Simulation summary

ordered Mg0.25Hg0.5Zn0.25Te (Pmm2) by evGW@r²SCAN => theoretical band gap 1.2 eV
MgGa2SnN4 (I-42m) by HSE06 => theoretical band gap 2.4 eV
scheelite CaWO4, +2.25% shear strain between [001] and [110] by PBEsol => theoretical band gap 4.1 eV
Ba2SeH2 (Fmmm) by PBEsol => theoretical band gap 2.0 eV
ordered SnPbS0.5TeSe0.5 (Pm) by LDA => theoretical band gap 0.4 eV
IrGe (P63/mmc) by rev-vdW-DF2 => theoretical band gap 0.0 eV; vs expt.: IrGe (Pnma): band gap = 0 eV (a metal, no gap)
La4Ag3Zn (P4/mmm), at 8 GPa by vdW-DF3-opt2 => theoretical band gap 0.0 eV
B3N2As (P3m1), at 6 GPa by PBEsol => theoretical band gap 0.0 eV